Calculations on cotunnite-type CaCl₂ [Pnma] with vdW-DF-cx yield a volume of 22.4 Å³ per atom. Experiment gives CaCl2 (Pnnm) a volume of 28.09 Å³/atom (diffraction).
With r2SCAN meta-GGA, we obtain for CuSO₄ [P4/n] a net magnetic moment of 0.00 μB per atom.
With r²SCAN+rVV10, we obtain for Tl₂Ag₂TiS₄ [I-42m] a formation energy of -0.66 eV per atom.
Calculations on BaCuB₂O₅ [Pmmm] with r2SCAN meta-GGA yield a net magnetic moment of 0.00 μB per atom.
With r²SCAN+U, we obtain for Co₂WCl₇ [P2/c] a computed least direct gap of 2.65 eV.
Calculations on Cs₄Na₂Tl₂Pb₇ [C2] with HSE06 hybrid DFT yield a computed band gap of 1.07 eV.
With r2SCAN meta-GGA, we obtain for sulvanite-type Cu₃TaSe₄ [P-43m] a density of 6.30 g/cm³, an energy above competing phases of -91 meV/atom and a cohesive energy of 4.31 eV/atom.
With r²SCAN+U, we obtain for Fe₂Mo₂O₉ [Immm] a formation energy of -1.77 eV per atom.